Calculated properties

According to DFT (LDA), BaMgBiH [P4/nmm, no. 129] has a mean atomic volume of 25 Å³ per atom.
At the PET-OMAD-S (machine-learned potential) level, TiPdAu [I4mm, no. 107] shows a mean atomic volume of 16 Å³ per atom.
At the r2SCAN+SOC level, ZnAl2SeTe3 [P1, no. 1] (uniaxially strained by -1.5% along [001]) shows a mean atomic volume of 29 Å³ per atom.
At the DFT (r2SCAN) level, ordered AlTlS0.5Se1.5 [P3m1, no. 156] shows a mean atomic volume of 23 Å³ per atom.
At the DFT (LDA) level, Pb6S3Se2Te [P3m1] shows a mean atomic volume of 33 Å³ per atom.
According to DFT (r2SCAN), BaReF6 [R-3, no. 148] has a mean atomic volume of 23 Å³ per atom.
According to hybrid DFT (HSE06), CaYPt2 [P4/mmm] (-0.75% uniaxial strain along [001]) has a mean atomic volume of 21 Å³ per atom.
At the DFT (r2SCAN) level, AuPd2 [Fm-3m, no. 225] shows a mean atomic volume of 19 Å³ per atom.
At the DFT-PBEsol level, CaScCu2Al2 [P-3m1, no. 164] shows a mean atomic volume of 19 Å³ per atom.
According to r2SCAN+D3(BJ), LaHBrI [R3m, no. 160] (at 1 GPa) has a mean atomic volume of 27 Å³ per atom.
According to DFT (r2SCAN), Zr2Co [I4/mcm, no. 140] has a mean atomic volume of 18 Å³ per atom. Experimentally, it has a volume of 18.62 Å³/atom (diffraction).
At the BEEF-vdW level, LuCuSn [P6_3mc, no. 186] shows a mean atomic volume of 21 Å³ per atom.
At the DFT (r2SCAN) level, B2NP [Pmc2_1, no. 26] (+1.2% biaxial strain parallel to (001)) shows a mean atomic volume of 9 Å³ per atom.
At the DFT (LDA) level, AgBi3O6 [P2/m] shows a mean atomic volume of 15 Å³ per atom.
At the DFT-PBEsol level, MoAu [P2_1/m, no. 11] shows a mean atomic volume of 16 Å³ per atom.
According to DFT-PBEsol, ordered AuIn0.5Ga0.5O2 [Pmma, no. 51] has a mean atomic volume of 13 Å³ per atom.
At the DFT (LDA) level, Zr2PdSb3 [P-4m2] shows a mean atomic volume of 21 Å³ per atom.
At the DFT-PBEsol level, InPdAu6 [I4/mmm, no. 139] shows a mean atomic volume of 17 Å³ per atom.
At the DFT-PBEsol level, FeIn [Pm-3m] shows a mean atomic volume of 15 Å³ per atom.
At the hybrid DFT (HSE06) level, Mg2CdHgZn2Te6 [P2, no. 3] shows a mean atomic volume of 29 Å³ per atom.
At the DFT-PBEsol level, CsK2TlCl4 [P2/m, no. 10] (+1.6% biaxial strain parallel to (001)) shows a mean atomic volume of 34 Å³ per atom.
At the SOGGA11-X level, ordered In0.5Ga0.5As0.5Sb0.5 [P-4m2, no. 115] shows a mean atomic volume of 29 Å³ per atom.
At the DFT-PBEsol level, CaSiF6 [Fm-3m, no. 225] shows a mean atomic volume of 15 Å³ per atom.
According to DFT (LDA), ZrSnC2 [P3m1] has a mean atomic volume of 16 Å³ per atom.
At the rev-vdW-DF2 level, Re2MoS5Te [Cm, no. 8] shows a mean atomic volume of 19 Å³ per atom.
According to LAK, AuIn2 [P4/mmm] has a mean atomic volume of 26 Å³ per atom. Measurements on AuIn2 (Fm-3m) find a volume of 22.91 Å³/atom (diffraction).
According to DFT-PBEsol, ZrZnAl2 [P4/mmm, no. 123] (at 1.5 GPa) has a mean atomic volume of 16 Å³ per atom.
At the DFT (r2SCAN) level, WCrSi2C4 [P3m1, no. 156] shows a mean atomic volume of 11 Å³ per atom.
According to DFT (r2SCAN), BaSr2S3 [P-3m1, no. 164] has a mean atomic volume of 29 Å³ per atom.
At the DFT (r2SCAN) level, KGaGe [P6_3/mmc, no. 194] shows a mean atomic volume of 28 Å³ per atom.
According to DFT (LDA), In2AlSb3 [P3m1, no. 156] has a mean atomic volume of 32 Å³ per atom.
At the OFR2 level, CrB-type YSi (uniaxially strained by -1.6% along [100]) shows a mean atomic volume of 21 Å³ per atom.